DFT results

MgCdBe2Te4 (space group P3m1) | HSE06 | lattice constant a: 4.244 Å | lattice constant c: 14.40 Å | density: 4.918 g/cm³ | mean distance to the nearest neighbour: 2.570 Å
K2Na2CuPdS4 (space group Cm) | r²SCAN | lattice constant a: 11.18 Å | lattice constant b: 3.554 Å | lattice constant c: 11.17 Å | density: 3.160 g/cm³ | mean distance to the nearest neighbour: 2.617 Å | β of the conventional cell: 90.85 °
Be2Zn3S3Te2 (space group R3m, rhombohedral) | HSE06 | lattice constant a: 3.889 Å | lattice constant c: 48.24 Å | density: 4.459 g/cm³ | mean distance to the nearest neighbour: 2.307 Å | shortest distance from Be to its first shell of neighbours: 2.074 Å | longest distance from Be to its first shell of neighbours: 2.417 Å
GaB4P5 (space group R3m, rhombohedral) | r²SCAN | lattice constant a: 3.319 Å | lattice constant c: 41.39 Å | density: 3.379 g/cm³ | mean distance to the nearest neighbour: 1.993 Å | shortest distance from P to its first shell of neighbours: 1.958 Å | longest distance from P to its first shell of neighbours: 2.019 Å
HfNb3Co8Al4 (space group Pm-3m) | PBEsol | lattice constant a: 5.906 Å | density: 8.357 g/cm³ | mean distance to the nearest neighbour: 2.536 Å
L12 Pd3Sn, ε_biax = -3% in the (111) plane | r²SCAN | lattice constant a: 3.965 Å | density: 11.69 g/cm³ | mean distance to the nearest neighbour: 2.749 Å | shortest distance from Sn to its first shell of neighbours: 2.749 Å | longest distance from Sn to its first shell of neighbours: 2.858 Å | strain normal to the (111) plane: 2.706 % [experimental value: unstrained Pd3Sn (Pm-3m): a = 3.968 Å (297 K, X-ray diffraction)]
Ag2Se (space group Cmcm) | PBEsol | lattice constant a: 4.604 Å | lattice constant b: 7.760 Å | lattice constant c: 7.268 Å | density: 7.539 g/cm³ | mean distance to the nearest neighbour: 2.533 Å [experimental value: Ag2Se (P212121): density 8 g/cm³]
V4Pd (space group Fmmm, orthorhombic), at 12 gigapascals | r²SCAN | lattice constant a: 3.037 Å | lattice constant b: 4.205 Å | lattice constant c: 20.13 Å | density: 8.016 g/cm³ | mean distance to the nearest neighbour: 2.482 Å | shortest distance from V to its first shell of neighbours: 2.455 Å
CuAgN2C2O2 (space group P-1, triclinic) | r2SCAN+D3(BJ) | lattice constant a: 3.954 Å | lattice constant b: 5.420 Å | lattice constant c: 5.543 Å | density: 3.822 g/cm³ | mean distance to the nearest neighbour: 1.417 Å
Nb7Ni (space group R-3m), -0.5% uniaxial strain along [11-20] | r²SCAN | lattice constant a: 9.244 Å | lattice constant c: 11.12 Å | density: 8.611 g/cm³ | mean distance to the nearest neighbour: 2.752 Å | shortest distance from Nb to its first shell of neighbours: 2.689 Å | longest distance from Nb to its first shell of neighbours: 3.276 Å
NaCo3O2F6 (space group P21/c) | PBE+U | lattice constant a: 5.607 Å | lattice constant b: 4.729 Å | lattice constant c: 10.49 Å | β of the conventional cell: 98.30 °
β-O (space group R-3m, rhombohedral) | HSE06+D3 (remark: doubtful: two programs disagree under rVV10) | lattice constant a: 3.424 Å | lattice constant c: 11.26 Å | mean distance to the nearest neighbour: 1.210 Å | shortest distance from O to its first shell of neighbours: 1.210 Å | longest distance from O to its first shell of neighbours: 1.210 Å [experimental value: a = 3.307, c = 11.256 Å (β, rhombohedral, 28 K, hexagonal axes)]
MgSc2N (space group P63/mmc, hexagonal), ε_biax = +3% in the (0001) plane | r²SCAN | lattice constant a: 3.335 Å | lattice constant c: 15.61 Å | density: 2.833 g/cm³ | mean distance to the nearest neighbour: 2.529 Å | shortest distance from Mg to its first shell of neighbours: 3.327 Å | longest distance from Mg to its first shell of neighbours: 3.335 Å
ordered WSi1.5Ge0.5 (space group Amm2, orthorhombic) | r²SCAN | lattice constant a: 4.210 Å | lattice constant b: 3.243 Å | lattice constant c: 12.39 Å | density: 10.30 g/cm³ | mean distance to the nearest neighbour: 2.600 Å
GeH3BCl5AsSi (space group P21/m, monoclinic), at 1 gigapascals | r2SCAN+D3(BJ) | lattice constant a: 8.044 Å | lattice constant b: 6.603 Å | lattice constant c: 10.10 Å | density: 2.294 g/cm³ | mean distance to the nearest neighbour: 1.779 Å | mean distance from the As site to its first shell of neighbours: 1.917 Å
BaTi2O5 (space group Pnma, orthorhombic), ε_biax = +1.5% in the (100) plane | r²SCAN | lattice constant a: 10.09 Å | lattice constant b: 3.984 Å | lattice constant c: 11.09 Å | density: 4.663 g/cm³ | mean distance to the nearest neighbour: 1.941 Å | shortest distance from O to its first shell of neighbours: 1.746 Å [experimental value: BaTi2O5 (Pnma): a = 10.238, b = 3.927, c = 10.928 Å (diffraction, on the paper's own axes); unstrained BaTi2O5 (monoclinic, C2): density 5.2 g/cm³ (single crystal)]
Zn3Hg2S4Te (space group Imm2, orthorhombic) | r²SCAN | lattice constant a: 4.029 Å | lattice constant b: 4.068 Å | lattice constant c: 28.86 Å | density: 5.991 g/cm³ | mean distance to the nearest neighbour: 2.430 Å | shortest distance from Te to its first shell of neighbours: 2.595 Å
ordered Zr0.8Ti0.2N (space group R-3m, rhombohedral) | r²SCAN | lattice constant a: 3.204 Å | lattice constant c: 39.08 Å | density: 6.924 g/cm³ | mean distance to the nearest neighbour: 2.252 Å
melilite-type Ca2ZnGe2O7 | r²SCAN | lattice constant a: 7.972 Å | lattice constant c: 5.166 Å | density: 4.074 g/cm³ | mean distance to the nearest neighbour: 1.873 Å [experimental value: a = 7.95, c = 5.186 Å (melilite type, high-temperature polymorph, average structure of incommensurate phase)]
Pb4Sn2Se5Te (space group P3m1, trigonal), at 4 gigapascals | PBEsol | lattice constant a: 4.218 Å | lattice constant c: 20.73 Å | density: 8.260 g/cm³ | mean distance to the nearest neighbour: 2.963 Å | shortest distance from Pb to its first shell of neighbours: 2.981 Å | longest distance from Pb to its first shell of neighbours: 3.121 Å
LiNbO3-type ZnTiO3 (space group R3c, rhombohedral) | PBEsol | lattice constant a: 5.078 Å | lattice constant c: 13.73 Å | density: 5.239 g/cm³ | mean distance to the nearest neighbour: 1.892 Å [experimental value: a = 5.095, c = 13.718 Å (LiNbO3 type); ZnTiO3 (R-3): density 5.12 g/cm³ (298 K)]
Fe4CoIn2 (space group R-3m, rhombohedral), under uniaxial strain of -1.5% in the [0001] direction | PBEsol | lattice constant a: 4.224 Å | lattice constant c: 18.03 Å | density: 9.155 g/cm³ | mean distance to the nearest neighbour: 2.432 Å | shortest distance from Co to its first shell of neighbours: 2.451 Å | longest distance from Co to its first shell of neighbours: 2.615 Å
Ti3Fe4Ga (space group P4/mmm, tetragonal), ε_biax = +3% in the (001) plane | r²SCAN | lattice constant a: 3.018 Å | lattice constant c: 11.37 Å | density: 7.002 g/cm³ | mean distance to the nearest neighbour: 2.553 Å | shortest distance from Ga to its first shell of neighbours: 2.540 Å | longest distance from Ga to its first shell of neighbours: 3.018 Å
Ca2Ir4ZnGe3 (space group P-4m2, tetragonal) | r²SCAN | lattice constant a: 4.173 Å | lattice constant c: 10.24 Å | density: 10.54 g/cm³ | mean distance to the nearest neighbour: 2.600 Å
YTaO4 (space group P-4m2, tetragonal) | r²SCAN | lattice constant a: 3.568 Å | lattice constant c: 5.384 Å | density: 8.085 g/cm³ | mean distance to the nearest neighbour: 2.099 Å | shortest distance from O to its first shell of neighbours: 2.022 Å | longest distance from O to its first shell of neighbours: 2.571 Å [experimental value: YTaO4 (phase not stated): density 7.5 g/cm³ (Nb-activated phosphor)]
In5Te6 (space group C2/m, monoclinic) | PBEsol | lattice constant a: 7.369 Å | lattice constant b: 12.80 Å | lattice constant c: 7.421 Å | density: 6.760 g/cm³ | mean distance to the nearest neighbour: 2.987 Å | β of the conventional cell: 109.9 °
TiWAl10 (space group P312, trigonal) | PBEsol | lattice constant a: 4.902 Å | lattice constant c: 8.957 Å | density: 4.468 g/cm³ | mean distance to the nearest neighbour: 2.758 Å | shortest distance from Ti to its first shell of neighbours: 2.790 Å | longest distance from Ti to its first shell of neighbours: 2.830 Å
Mg2Sc6N (space group Fm-3m, cubic) | PBEsol | lattice constant a: 9.048 Å | density: 2.980 g/cm³ | mean distance to the nearest neighbour: 2.418 Å
CrNbCN (space group P4/mmm), +0.8% biaxial strain in the (001) plane | PBEsol | lattice constant a: 3.100 Å | lattice constant c: 4.179 Å | density: 7.068 g/cm³ | mean distance to the nearest neighbour: 2.089 Å | shortest distance from C to its first shell of neighbours: 2.089 Å | longest distance from C to its first shell of neighbours: 2.192 Å
SrCu2O3 (space group Pmmn, orthorhombic), ε_biax = +0.8% in the (010) plane | PBEsol | lattice constant a: 3.953 Å | lattice constant b: 11.38 Å | lattice constant c: 3.527 Å | density: 5.498 g/cm³ | mean distance to the nearest neighbour: 2.001 Å | shortest distance from O to its first shell of neighbours: 1.879 Å
InAl2N2P (space group P3m1, trigonal) | r²SCAN | lattice constant a: 3.482 Å | lattice constant c: 8.702 Å | density: 4.139 g/cm³ | mean distance to the nearest neighbour: 2.048 Å
VAu (space group P4/mmm, tetragonal), under uniaxial strain of -1.5% in the [001] direction | r²SCAN (remark: doubtful) | lattice constant a: 2.745 Å | lattice constant c: 4.039 Å | mean distance to the nearest neighbour: 2.745 Å | shortest distance from Au to its first shell of neighbours: 2.745 Å